Simulation summary

1. N2 Nb1 Zr1 [P4/mmm, #123], (001) biaxial strain, ε = -1.5%: PET-OMat-S (machine-learned potential) volume 11.3 Å³ per atom
2. Al2 Sn1 [Immm, #71]: PET-MAD-S 1.6 (machine-learned potential) lowest optical phonon at the zone centre (negative if imaginary) 75.00 cm⁻¹
3. Mg3 Se1 Te2 [Imm2, #44]: r2SCAN formation energy -1.18 eV per atom
4. P2 Rh2 Sr1 [I4/mmm, #139], lattice parameters set to BaRh2P2 values: PBE density of states within about 0.2 eV of the Fermi level 0.644 states/eV per atom, Drude plasma energy (mean over directions) 4.155 eV, Drude plasma energy (in the basal plane) 4.221 eV, Drude plasma energy (along c) 4.021 eV, resistivity times mean free path, ρλ (mean over directions) 14.22 10⁻¹⁶ Ω m², resistivity times mean free path, ρλ (in the basal plane) 13.34 10⁻¹⁶ Ω m²
5. rock-salt PbSe [Fm-3m], +2% biaxial strain in the (111) plane, other dimensions held: GW (G₀W₀@LDA) calculated band gap 0.59 eV; vs expt.: unstrained PbSe (Fm-3m): band gap 0.27 eV (powder, diffuse reflectance)
6. hexagonal InGaO3: MACE-MPA-0 (machine-learned potential) lowest optical phonon at the zone centre (negative if imaginary) 81.27 cm⁻¹
7. B2 N1 P1 [R3m, #160], (11-20) biaxial strain, ε = +0.8%: LDA energy relative to the unstrained cell 1.997 meV/atom, mean in-plane stress, positive in tension 4.614 GPa
8. ordered Si0.5Ge0.5 [P1, #1], at a pressure of 2.5 GPa: PBE volume 19.2 Å³ per atom